According to PET-OMAD-S (machine-learned potential), WBaAs3 [C2/m, no. 12] (at a pressure of 1.5 GPa) (remark: without LO-TO splitting) has a highest optical phonon frequency at Γ of 288 cm^-1. At the r²SCAN level, Ga2CoY [Cmcm, no. 63] (remark: without LO-TO splitting) shows a highest optical phonon frequency at Γ of 241 cm^-1. At the r²SCAN level, CrCaF6 [R-3m, no. 166] (with the lattice vectors of SrCrF6) (remark: without LO-TO splitting) shows a highest optical phonon frequency at Γ of 616 cm^-1. According to GGA-PBEsol, InWV2 [P4/mmm, no. 123] (with the lattice vectors of Ti2WIn) (remark: without LO-TO splitting) has a highest optical phonon frequency at Γ of 246 cm^-1. At the PET-OMat-S (machine-learned potential) level, PtMn2W [P4/mmm, no. 123] (uniaxially strained by -0.8% along [110]) (remark: without LO-TO splitting) shows a highest optical phonon frequency at Γ of 245 cm^-1. According to r²SCAN, K2PdCl4 [P4/mmm] (remark: without LO-TO splitting) has a highest optical phonon frequency at Γ of 323 cm^-1. Experimentally, it has a highest zone-centre phonon of 332 cm⁻¹ (powder, far-infrared spectrum). According to r²SCAN, Cu2SiO4 [I-42d, no. 122] (remark: doubtful; without LO-TO splitting) has a highest optical phonon frequency at Γ of 896 cm^-1. According to rVV10, Ga2In2STe3 [P3m1, no. 156] (biaxially strained by +3% in the (0001) plane) (remark: without LO-TO splitting) has a highest optical phonon frequency at Γ of 253 cm^-1. At the GGA-PBEsol level, InLaLi2O4 [I-42m, no. 121] (remark: without LO-TO splitting) shows a highest optical phonon frequency at Γ of 532 cm^-1. According to GGA-PBEsol, FeTi [Cmmm, no. 65] (remark: without LO-TO splitting) has a highest optical phonon frequency at Γ of 318 cm^-1. According to GGA-PBEsol, PtWZr6 [I4/mmm, no. 139] (uniaxially strained by -0.8% along [110]) (remark: without LO-TO splitting) has a highest optical phonon frequency at Γ of 201 cm^-1. According to PET-OMat-S (machine-learned potential), Cd3S2Se [C2/c] (remark: without LO-TO splitting) has a highest optical phonon frequency at Γ of 246 cm^-1. According to HSE, IrWGe [F-43m, no. 216] (remark: without LO-TO splitting) has a highest optical phonon frequency at Γ of 222 cm^-1. At the r²SCAN level, Al2Ga3N4P [R3m, no. 160] (remark: without LO-TO splitting) shows a highest optical phonon frequency at Γ of 754 cm^-1. At the r²SCAN level, MnCoPtAl [F-43m] (remark: without LO-TO splitting) shows a highest optical phonon frequency at Γ of 304 cm^-1. According to PET-OMAD-S (machine-learned potential), PbSn2Si [R3m, no. 160] (remark: without LO-TO splitting) has a highest optical phonon frequency at Γ of 314 cm^-1. At the HSE06+D3 level, tetragonal CHN [I4mm] (at 3 GPa) (remark: without LO-TO splitting) shows a highest optical phonon frequency at Γ of 3189 cm^-1. According to HSE, Zr2Te [P63/mmc] (remark: without LO-TO splitting) has a highest optical phonon frequency at Γ of 239 cm^-1. At the GGA-PBEsol level, Au3Mg3Ge [R-3m, no. 166] (remark: without LO-TO splitting) shows a highest optical phonon frequency at Γ of 290 cm^-1. According to SevenNet-l3i5+D3(BJ) (machine-learned potential), Ba4PBiO [I4mm, no. 107] (shear strain of +0.75% between the [100] and [001] directions) (remark: without LO-TO splitting) has a highest optical phonon frequency at Γ of 259 cm^-1. At the PET-OMat-S (machine-learned potential) level, MnFe2ZnN [P4/mmm] (+1% biaxial strain in the (110) plane) (remark: without LO-TO splitting) shows a highest optical phonon frequency at Γ of 586 cm^-1. At the LDA+U level, ordered Mg0.5Cd0.5O [R-3m, no. 166] (remark: without LO-TO splitting) shows a highest optical phonon frequency at Γ of 511 cm^-1. According to PET-MAD-S 1.6 (machine-learned potential), Ag2CaSe2 [P-3m1, no. 164] (remark: without LO-TO splitting) has a highest optical phonon frequency at Γ of 190 cm^-1. At the r2SCAN+rVV10 level, TiMnTe4 [P-3m1] (at 2 GPa) (remark: without LO-TO splitting) shows a highest optical phonon frequency at Γ of 284 cm^-1.